We ran PBEsol+DMFT on MoS2 (moly disulfide) (R-3m) and found that its largest lasting moment of a d shell in the paramagnet is 0.131 μB, its largest instantaneous moment of a d shell is 1.765 μB and its mass enhancement of the quasiparticles is 1.083.

We ran DFT (PBEsol) on alpha-NbPt3 (-0.5% isotropic strain within the (001) plane) and found that its volume is 15.3 Å³ per atom. As measured, unstrained NbPt3 (P21/m) has a volume of 15.35 Å³/atom (diffraction).